First-principles data

PBE+D3(BJ) run on InGa2PAs2 in P3m1 (remark: doubtful: the gap is so narrow that the bands may be crossed or inverted) finished: calculated lowest direct band-gap energy E_dir = 0.047 eV
HSEsol run on diamond cubic Si in Fd-3m, (111) slab, 15.8 Å thick hydrogen-passivated film finished: calculated lowest direct band-gap energy E_dir = 2.317 eV [experiment: bulk Si (Fd-3m): smallest direct gap = 3.4 eV (300 K)]
DFT-PBE run on orthorhombic CaTiO3, (001) slab, 10.7 Å thick finished: calculated lowest direct band-gap energy E_dir = 2.807 eV [experiment: bulk CaTiO3 (orthorhombic perovskite, Pnma): smallest direct gap = 3.5 eV (Gamma-Gamma, approximate)]
LAK run on GeO2, (101)-oriented film, ≈7 Å thick, O → Se substitution at the outermost O sites finished: calculated lowest direct band-gap energy E_dir = 1.271 eV
HSE06+D3(BJ) run on B3 MgO, (110) slab, 6.5 Å thick finished: calculated lowest direct band-gap energy E_dir = 4.627 eV [experiment: bulk MgO (rocksalt, Fm-3m): band gap = 7.5 eV (direct)]
DFT-HSE06 run on tiemannite (HgSe), (110) slab, 13.1 Å thick finished: calculated lowest direct band-gap energy E_dir = 0.897 eV [experiment: bulk HgSe (F-43m): band gap = 0.0 eV (zero-gap material)]
rSCAN run on beta-TaNO, (001) slab, 7.7 Å thick finished: calculated lowest direct band-gap energy E_dir = 2.186 eV [experiment: bulk TaNO (P21/c): smallest direct gap = 2.67 eV (powder, optical)]
DFT-HSE06 run on cubic BN, (110) slab, 7.6 Å thick finished: calculated lowest direct band-gap energy E_dir = 4.573 eV [experiment: BN (hexagonal (h-BN), P63/mmc): smallest direct gap = 6.4 eV (film, 300 K, photocurrent spectroscopy)]